[HSE06] CaLiBi (space group P4/nmm): calculated band gap = 1.28 eV
[r2SCAN] CrPS₄ (space group C2/m), (001) plane strained biaxially by -0.75%: largest spin moment on one atom = 2.752 μB [measured: unstrained CrPS4 (C2/m): ordered moment = 2.8 μB (for Cr, 3 K, neutron powder diffraction)]
[r2SCAN] Cu3Au-type ScPt₃: volume = 15.8 Å³ per atom [measured: volume = 15.50 Å³/atom (diffraction)]
[PBE] Ba₂TiNbO₆ (space group P4/mmm): density = 6.229 g/cm³, mean distance to the nearest neighbour = 2.198 Å, lattice constant a = 4.086 Å, lattice constant c = 8.167 Å, mean distance from the Nb site to its 6 nearest neighbours = 2.040 Å